## LiAsF₆ (R-3, rhombohedral), (0001) in-plane biaxial strain of -1.6%
GGA-PBEsol results
theoretical VBM–CBM gap: 5.05 eV

## GeSiO₄ (Cmmm, orthorhombic)
GW (G0W0 from LDA) results
theoretical VBM–CBM gap: 5.50 eV

## ZrTi₃O₈ (C222, orthorhombic)
GGA-PBEsol results
theoretical VBM–CBM gap: 2.24 eV

## B11 ZrAg (P4/nmm, tetragonal), (100) in-plane biaxial strain of -1%
GGA-PBEsol results
theoretical VBM–CBM gap: 0.00 eV

## TaO₂Br (P4/mmm, tetragonal)
GGA-PBE results
theoretical VBM–CBM gap: 1.25 eV

## ZrFe₆Ge₆ (P6/mmm, hexagonal)
r²SCAN results
theoretical VBM–CBM gap: 0.00 eV

## Bi2O3 (R-3c)
HSE03 results
theoretical VBM–CBM gap: 3.00 eV
measured: Bi2O3 (α, monoclinic, P21/c): band gap = 2.8 eV

## ScAlIn2N4 (P2/m), +2% biaxial strain in the (001) plane, other dimensions held
GLLB-SC results
theoretical VBM–CBM gap: 1.57 eV

## LaAlO3 (I4/mcm)
LDA results
theoretical VBM–CBM gap: 3.46 eV
measured: LaAlO3 (amorphous): band gap = 5.6 eV

## Pb₂ZrSnO₆ (P4mm, tetragonal)
HSE03 results
theoretical VBM–CBM gap: 3.27 eV

## TaReTe4 (P-3m1), at 6 GPa
LDA results
theoretical VBM–CBM gap: 0.00 eV

## Al₂AsSb (P3m1, trigonal), (0001) in-plane biaxial strain of -2%
HSE06@PBE results
theoretical VBM–CBM gap: 1.06 eV

## Mg₂Cd₂I₅Cl₃, 2D sheet, in-plane strain: +2%, biaxial
HSE06 results
theoretical VBM–CBM gap: 3.33 eV

## h-BN (P6₃/mmc, hexagonal), under uniaxial strain of +2% in the [1-100] direction, other dimensions fixed
GW (G0W0 from PBE) results
theoretical VBM–CBM gap: 4.94 eV
measured: unstrained BN (hexagonal, P63/mmc): band gap = 6.4 eV (approximate)

## 1T-SnSSe
B3PW91 results
theoretical VBM–CBM gap: 1.82 eV
measured: SnSSe (alloy, P-3m1): band gap = 1.59 eV (nanostructure, diffuse reflectance)

## ZrBr₄ (P2/c, monoclinic), lattice parameters set to ZrCl₄ values
rev-vdW-DF2 results
theoretical VBM–CBM gap: 2.17 eV

## ferroelectric orthorhombic HfO₂
AM05 results
theoretical VBM–CBM gap: 4.30 eV
measured: HfO2 (phase not stated): band gap = 6.0 eV (gate dielectric)

## TiO₂ (P3₂21, trigonal)
GGA-PBEsol results
theoretical VBM–CBM gap: 3.32 eV
measured: TiO2 (tetragonal): band gap = 3.05 eV

## GeBi₄Te₇ (P-3m1, trigonal)
r2SCAN+rVV10 results
theoretical VBM–CBM gap: 0.78 eV
measured: band gap = 0.22 eV (0 K)

## Cu₂InGaO₄ (P-3m1, trigonal), lattice parameters set to Cu₂InAlO₄ values
LDA results
theoretical VBM–CBM gap: 0.77 eV

## Sn₄S₇Se (Pm, monoclinic), uniaxially strained by +3% along [100]
HSE06@PBE results
theoretical VBM–CBM gap: 1.33 eV

## CoAuCu (P3m1), at 7.5 GPa
rSCAN results
theoretical VBM–CBM gap: 0.00 eV

## SrBiFeMnO₆ (R3, rhombohedral)
LDA results
theoretical VBM–CBM gap: 0.00 eV

## HfGeO₄ (Cmmm, orthorhombic)
GW (G0W0 from PBE) results
theoretical VBM–CBM gap: 3.27 eV

## TaNbO₅ (C2/m, monoclinic), ordered, space group C2/m, 0% unlike pairs
GGA-PBE results
theoretical VBM–CBM gap: 2.89 eV

## PbSiC₂ (P-4m2, tetragonal)
PBE+D3 results
theoretical VBM–CBM gap: 1.02 eV

## ZrHfSiO6 (P2)
r²SCAN results
theoretical VBM–CBM gap: 5.18 eV

## HfZrS₂TeSe (Pm, monoclinic), (001) in-plane biaxial strain of -3.6%
HSE06 results
theoretical VBM–CBM gap: 0.00 eV

## Ba₂ScNbO₆ (P4/mmm, tetragonal), uniaxially strained by +0.5% along [110]
GGA-PBEsol results
theoretical VBM–CBM gap: 0.50 eV

## YGa₂N₃ (Cm, monoclinic)
GGA-PBEsol results
theoretical VBM–CBM gap: 1.16 eV

## WSi2 (P6422), on the lattice of CrSi2
LDA (VWN) results
theoretical VBM–CBM gap: 0.00 eV
measured: WSi2 (hexagonal, P6222): band gap = 0.4 eV (film, resistivity vs temperature)

## HfZrCl₄F₄ (P2, monoclinic)
PBE0 results
theoretical VBM–CBM gap: 6.16 eV